When Ba2YNbO6 (barium yttrium niobate) in Fm-3m, cubic is calculated with r²SCAN, the calculated direct gap Eg^dir is 3.53 eV. Measurements on Ba2YNbO6 (Fm-3m) find a band gap of 3.8 eV (powder, diffuse reflectance).
When K2OsTaO6 in P63/mmc, hexagonal is calculated with r²SCAN, the calculated direct gap Eg^dir is 1.00 eV.
We ran r2SCANh on CsAs3O4Cl2 in P1, triclinic and found that its calculated direct gap Eg^dir is 4.91 eV, its ρ_calc is 3.30 g/cm³ and its decomposition energy (negative if stable) is 38 meV atom⁻¹.
When manganese(II) aluminate spinel in Fd-3m, cubic is calculated with r2SCAN+U, the calculated direct gap Eg^dir is 3.69 eV.
When KTlPb2S3 in Cc is calculated with HSE06, the calculated direct gap Eg^dir is 1.91 eV.
We ran PBE on NaCN (sodium cyanide) in P63mc, hexagonal and found that its calculated direct gap Eg^dir is 5.38 eV.
When BiIO4 in C2/m, monoclinic is calculated with HSE06, the calculated direct gap Eg^dir is 4.04 eV.
We ran r²SCAN on Th2S3-type dititanium trioxide in Pnma, orthorhombic and found that its calculated direct gap Eg^dir is 0.36 eV.
We ran r2SCANh on Li5CuSe3 in P3m1 and found that its calculated direct gap Eg^dir is 2.62 eV, its ρ_calc is 3.59 g/cm³ and its decomposition energy (negative if stable) is 9 meV atom⁻¹.
When Ta2RhIrSn2 in I-42d, tetragonal is calculated with HSE06, the calculated direct gap Eg^dir is 1.68 eV.
When Ag3InCl6 in P-31c, trigonal is calculated with HSE06, the calculated direct gap Eg^dir is 3.11 eV.
We ran HSE06 on Ca2LuF7 in Imm2, orthorhombic and found that its calculated direct gap Eg^dir is 8.56 eV, its ρ_calc is 5.25 g/cm³ and its decomposition energy (negative if stable) is 102 meV atom⁻¹.
When BaSrNH in R3m, rhombohedral is calculated with r2SCANh, the calculated direct gap Eg^dir is 2.66 eV, the ρ_calc is 4.58 g/cm³ and the decomposition energy (negative if stable) is 8 meV atom⁻¹.
When MnSnO4 in P21/c, monoclinic is calculated with r2SCAN+U, the calculated direct gap Eg^dir is 1.42 eV.
When K2BaOsO6 in Fm-3m is calculated with r²SCAN, the calculated direct gap Eg^dir is 1.31 eV.
We ran HSE06 on SrPb3S4 in Pm-3m and found that its calculated direct gap Eg^dir is 0.90 eV.